Simulation summary

hybrid DFT (HSE06) gives CsNaZnS₂ (space group I-4m2, no. 119) a theoretical smallest direct gap of 3.044 eV, a hole mass (harmonic mean over directions) of 0.959 m_e, a shear modulus (Hill average) of 13.59 GPa, a Young's modulus (Hill average) of 34.64 GPa, an elastic constant C11 of 54.55 GPa and an elastic constant C12 of 18.97 GPa. hybrid DFT (HSE06) predicts that B8 MgTe (biaxially strained by +1% in the (0001) plane) has a theoretical smallest direct gap of 2.451 eV. Experiment gives unstrained MgTe (F-43m) a band gap of 3.5 eV (quoted in the Experimental column of Table 1). evGW0@PBEsol gives Hg3Se2Te (space group C2) a theoretical smallest direct gap of 0.934 eV. DFT (r2SCAN) predicts that Be2Hg4TeSe5 (space group Cm) has a theoretical smallest direct gap of 0.545 eV. hybrid DFT (HSE06) predicts that Al₇N₃Sb₄ (space group R3, no. 146) has a theoretical smallest direct gap of 1.464 eV and a hole mass (harmonic mean over directions) of 0.829 m_e. r²SCAN+D3(BJ) predicts that HgZn₃S₃Se (space group R3m, no. 160) has a theoretical smallest direct gap of 1.217 eV. LC-ωPBE predicts that kesterite Ag₂ZnSnS₄ has a theoretical smallest direct gap of 6.765 eV. HSE12s predicts that rhombohedral perovskite LaGaO₃ (biaxially strained by +2.4% in the (0001) plane) has a theoretical smallest direct gap of 5.369 eV. Measurements on unstrained LaGaO3 (Pnma) find a band gap of 4.4 eV. hybrid DFT (HSE06) predicts that CaZnAsH (space group R-3m, no. 166) (in the CaZnPH lattice) has a theoretical smallest direct gap of 2.947 eV. hybrid DFT (HSE06) gives Li₂CdSiSe₂Te₂ (space group Fmm2, no. 42) a theoretical smallest direct gap of 1.817 eV and a hole mass (harmonic mean over directions) of 0.671 m_e. hybrid DFT (HSE06) predicts that FrInO2 (space group I-42d) (-1% uniaxial strain along [100]) has a theoretical smallest direct gap of 3.130 eV. GLLB-SC gives SiC (space group Imm2, no. 44) a theoretical smallest direct gap of 2.334 eV. Experiment gives SiC (3C, F-43m) a smallest direct gap of 6.0 eV (298 K).